First-principles data

formula & space group & expt. & functional & remark & cell volume per atom [Å³ per atom] \\
\hline
ordered Lu$_{2}$Mg$_{0.5}$Hg$_{0.5}$S$_{4}$ & No. 216 & - & DFT (PBEsol) & - & 23.3 \\
MgNiO$_{2}$ & No. 123 & - & DFT (LDA) & doubtful & 8.7 \\
BaPb2As2O8 & P1 & - & DFT (PBEsol) & - & 15.3 \\
Ir$_{2}$PdCuB$_{2}$ & No. 9 & - & PET-MAD-S 1.6 (machine-learned potential) & - & 12.0 \\
BaPd2As2 & P4/mmm & - & MACE-MPA-0 (machine-learned potential) & - & 22.6 \\
InTaS$_{2}$Se$_{2}$ & No. 6 & - & PET-OMat-S+D3(BJ) (machine-learned potential) & - & 22.9 \\
Mg$_{2}$Cd$_{4}$SSe$_{5}$ & No. 156 & - & r²SCAN+rVV10 & - & 27.0 \\
Nb2VSnO8 & Imm2 & - & DFT (LDA) & - & 11.3 \\
Sn3Si5 & I-42m & - & DFT (PBEsol) & - & 19.6 \\
Fe$_{3}$Co$_{2}$Pd & No. 65 & - & MACE-MPA-0 (machine-learned potential) & doubtful: it relaxed to a cell whose proportions differ from the given one's by over 8% & 12.5 \\
In6P4SbAs & Pm & - & PET-OMat-S (machine-learned potential) & - & 28.5 \\
Rb$_{2}$PdC$_{2}$ & No. 164 & volume = 26.30 Å³/atom (diffraction) & PET-OMAD-S (machine-learned potential) & - & 25.8 \\
Au$_{2}$AgPd & No. 187 & - & MACE-MPA-0 (machine-learned potential) & - & 17.3 \\
L12 Ni$_{3}$Fe & No. 221 & volume = 11.14 Å³/atom (diffraction) & DFT (PBEsol) & - & 10.6 \\
Ge$_{3}$C & No. 115 & - & GFN1-xTB (tight binding) & - & 18.3 \\
ZnSiCl$_{6}$ & No. 148 & - & PET-OMat-S (machine-learned potential) & - & 21.5 \\
rock-salt LiBr & No. 225 & volume = 20.81 Å³/atom (diffraction) & DFT (PBEsol) & - & 19.8 \\
SnPbS$_{2}$ & No. 123 & - & PET-OMat-S (machine-learned potential) & - & 26.1 \\
Ta$_{3}$ZrNb$_{2}$N$_{3}$ & No. 8 & - & MACE-MPA-0 (machine-learned potential) & - & 14.0 \\
TaVP$_{2}$O$_{10}$ & No. 8 & - & PBE+U & - & 12.6 \\
CuAu-type In$_{0.5}$Ga$_{0.5}$P & - & - & SCAN & - & 22.7 \\
LiBiO3 & R-3 & - & DFT (PBE) & - & 13.0 \\
ordered LuAl$_{0.5}$Ga$_{0.5}$O$_{3}$ & No. 146 & - & DFT (PBE) & - & 11.1 \\
ordered HgSe$_{0.5}$S$_{0.5}$ & No. 115 & - & RPBE+D3 & - & 28.2 \\
HfO$_{2}$ & No. 164 & HfO2 (P21/c): volume = 11.53 Å³/atom (diffraction) & SevenNet-l3i5+D3(BJ) (machine-learned potential) & - & 13.8 \\
chalcopyrite AgGaSe$_{2}$ & - & volume = 24.42 Å³/atom (diffraction) & SevenNet-l3i5 (machine-learned potential) & - & 25.9 \\
HfThSi$_{2}$O$_{8}$ & No. 119 & - & LAK & - & 12.2 \\
PtSn4-type IrSn$_{4}$ & - & IrSn4 (I41/acd): volume = 22.66 Å³/atom (diffraction) & PET-OMAD-S (machine-learned potential) & - & 22.7 \\
ZnSnO3 & C2/m & - & DFT (PBE) & - & 13.0 \\
ordered Al$_{0.5}$Ga$_{0.5}$H$_{3}$ & No. 74 & - & DFT (r2SCAN) & - & 11.8 \\
K$_{4}$ZnAs$_{2}$ & No. 166 & volume = 36.67 Å³/atom (293 K, diffraction) & MACE-MPA-0 (machine-learned potential) & - & 37.3 \\
Mn$_{3}$Ga & No. 194 & - & PET-OMat-S (machine-learned potential) & - & 12.1 \\